[RPBE] marcasite-type RuSb2: volume = 22.2 Å³ per atom [measured: volume 21.05 Å³/atom (diffraction)]
[rVV10] orthorhombic GaSBr [Pmmn]: volume = 23.6 Å³ per atom
[PET-MAD-S 1.6 (machine-learned potential)] orthorhombic HfWO4 [Cmmm], -1% uniaxial strain along [001]: volume = 11.9 Å³ per atom
[PET-MAD-S 1.6 (machine-learned potential)] monoclinic Pt4SiGe3 [Pm]: volume = 16.1 Å³ per atom
[r²SCAN] hexagonal KCo2Zn9 [P6/mmm], at 9 GPa: volume = 13.9 Å³ per atom
[PET-MAD-S 1.6 (machine-learned potential)] tetragonal Cd5S2Se2Te [I-4m2], at 2 GPa: volume = 27.5 Å³ per atom
[RPBE] VW2 [Fmmm]: volume = 15.5 Å³ per atom
[rev-vdW-DF2] alpha-SnS [Pnma], +1% uniaxial strain along [001]: volume = 24.7 Å³ per atom [measured: unstrained SnS (Pnma): volume 24.31 Å³/atom (diffraction)]